First-principles data

| Crystal | Space group | System | Functional | Remark | Result | experiment |
|---|---|---|---|---|---|---|
| Pr2Te4O11 | C2/c | - | r2SCAN+D4 | 4f levels left out | theoretical smallest direct band-gap energy Eg,dir 4.00 eV | - |
| SrMn2As2 | P-3m1 | - | vdW-DF-cx | - | a 4.158 Å; cell length c 7.186 Å | a = 4.296, c = 7.3 Å (trigonal CaAl2Si2-type, 300 K, hexagonal setting, powder XRD Rietveld) |
| YNiC2 | Amm2 | - | rVV10 | - | a 3.628 Å; b lattice parameter 4.532 Å; cell length c 6.068 Å | a = 3.573, b = 4.508, c = 6.035 Å (orthorhombic CeNiC2-type, Amm2 setting, powder XRD, on the paper's own axes) |
| potassium iodide (KI) | Fm-3m | - | hybrid DFT (HSE06) | - | static relative permittivity 5.5 | static permittivity 5.1 |
| monoclinic Ga2S3 | Cc | - | AM05 | - | volume 22.0 Å^3/atom | volume 21.34 Å³/atom (294 K, diffraction) |
| L12 PdAu3 | - | - | HSE06, corrected for spin-orbit coupling | - | E_form -0.10 eV per atom | PdAu3 (alloy, Fm-3m): formation enthalpy -32 kJ/mol (298 K, direct reaction calorimetry) |
| CaFe4Sb12 | Im-3 | - | optB88-vdW | - | a 9.214 Å | a = 9.159 Å (polycrystal, powder X-ray diffraction) |
| potassium enneahydridorhenate (K2ReH9) | P-62m | r2SCAN-optimized structure | HSE06 with spin-orbit coupling | - | theoretical energy band gap 6.33 eV | - |
| CsSmGeSe4 | P2_12_12_1 | - | B3LYP | - | E_form -1.34 eV per atom | - |
| bixbyite indium sesquioxide | - | - | r2SCAN0 | - | bulk modulus B0 187 GPa | bulk modulus 194 GPa (powder, XRD equation of state) |
| cubic strontium dichloride | - | - | HSEsol | of the electrons alone, at long wavelengths | refractive index n 1.68; double refraction 0.000 | refractive index 1.65 (at 589 nm) |
| full-Heusler Ni2ZrSn | - | - | optB88-vdW | - | a 6.307 Å | a = 6.266 Å (diffraction) |
| K3Cu3Th2S7 | Cmcm | - | DFT (LDA) | - | volume 21.8 Å^3/atom | K3Cu3Th2S7 (Pbcn): volume 23.32 Å³/atom (273 K, diffraction) |
| YCu2 | Imma | - | vdW-DF3-opt2 | - | E_form -0.30 eV per atom | - |
| sanmartinite (zinc tungsten oxide) | - | - | LAK, Reuss's bound, as under hydrostatic pressure | - | bulk modulus B0 145 GPa | bulk modulus 145 GPa (wolframite, powder, high-pressure x-ray diffraction) |
| NaMgF3 | Pnma | - | revTPSS | - | volume 11.5 Å^3/atom | volume 11.17 Å³/atom (125 K, diffraction) |
| A15 V3Sn | - | - | rev-vdW-DF2 | - | spin magnetic moment of V 0.00 Bohr magnetons | - |
| stannite copper cadmium tin selenide | I-42m | - | MS2 | - | E_form -0.31 eV per atom | - |
| ilmenite nickel titanium oxide | R-3 | - | DFT (PBEsol) | the highest polar mode's | ωTO(Γ) 634 cm⁻¹ | - |
| demicheleite-(Cl) (bismuth thiochloride) | - | - | hybrid DFT (HSE06) | - | theoretical smallest direct band-gap energy Eg,dir 2.86 eV | band gap 1.89 eV (experimental value quoted from Springer Materials) |
| Heusler Ni2MnSn | Fm-3m | - | revPBE+D3 | D3 may have made this false | E_form -0.22 eV per atom | formation enthalpy -119 kJ/mol (give or take 0.03, by high-temperature direct reaction calorimetry) |
| AlB2-type chromium diboride | P6/mmm | - | vdW-DF-cx | - | a 2.950 Å; cell length c 3.022 Å | a = 2.97, c = 3.07 Å (hexagonal) |
| beta-iron disilicide | - | - | revPBE+D3 | - | longitudinal sound velocity 8.77 km/s; shear sound velocity 5.33 km/s; Debye temperature TD 768 K | Debye temperature 630 K (0 K, calorimetric, heat capacity) |
| alpha-silver gallate | R-3m | - | MS2 | - | E_form -1.25 eV per atom | - |
| NaInSe2 | R-3m | - | hybrid DFT (HSE06) | - | theoretical smallest direct band-gap energy Eg,dir 2.13 eV | - |
| Pb3BiV3O12 | Cc | - | MS2 | - | E_form -1.94 eV per atom | - |
| KF | Fm-3m | on the r2SCAN structure | RPA | - | bulk modulus B0 34 GPa | bulk modulus 31.9 GPa (cubic, single crystal, 298 K, derived from single-crystal elastic constants) |
| orthorhombic YFeO3 | Pnma | - | PBEsol+U | of the electrons alone, at long wavelengths, on the crystal relaxed again in that, with a U of 3.5 eV on Fe | refractive index n 2.53; double refraction 0.0800 | size of the birefringence 0.034 (single crystal, n_a - n_b, light along c, wavelengths 1100-1800 nm; later compensator data somewhat smaller, polarization rotation spectrum) |
| spinel CdFe2O4 | Fd-3m | - | BLYP | - | volume 12.5 Å^3/atom | - |
| chiolite (Na5Al3F14) | - | - | r2SCAN+D4 | - | volume 11.3 Å^3/atom | volume 11.63 Å³/atom (diffraction) |
| YAB (YAl3(BO3)4) | R32 | - | optB86b-vdW | - | E_form -3.01 eV per atom | - |
| Fe2Mo3O8 | P63mc | - | hybrid DFT (HSE06) | - | volume 11.1 Å^3/atom | volume 11.16 Å³/atom (diffraction) |